Calculated properties

TaRu (Cmmm, No. 65) by LDA -> mean atomic volume 15.1 A^3/atom [experimental value: TaRu (P4/mmm): volume = 15.96 Å³/atom (diffraction)]
KTlTe2 (I4/mcm) by HSE06 -> mean atomic volume 35.9 A^3/atom
YZrIr2Al (I-4m2, No. 119), +2.4% axial strain in the [001] direction by mBEEF -> mean atomic volume 19.6 A^3/atom
BiSbOS2 (P4/nmm, No. 129), +1.5% (001) biaxial strain by r²SCAN+D3(BJ) -> mean atomic volume 21.1 A^3/atom
AgAlSe2 (P-4m2), +1.2% biaxial strain in the (001) plane by LDA -> mean atomic volume 24.0 A^3/atom [experimental value: unstrained AgAlSe2 (I-42d): volume = 23.83 Å³/atom (diffraction)]
Zr2TaRu6Al3 (Cmmm, No. 65) by HSE12s -> mean atomic volume 14.8 A^3/atom
carbon diselenide (Cmce, No. 64), at p = 6 GPa by PET-OMAD-S+D3(BJ) (machine-learned potential) (remark: doubtful: it relaxed to a cell whose proportions differ from the given one's by over 8%) -> mean atomic volume 18.8 A^3/atom
BaRhSiO6 (P312, No. 149) by PBEsol (remark: doubtful) -> mean atomic volume 13.5 A^3/atom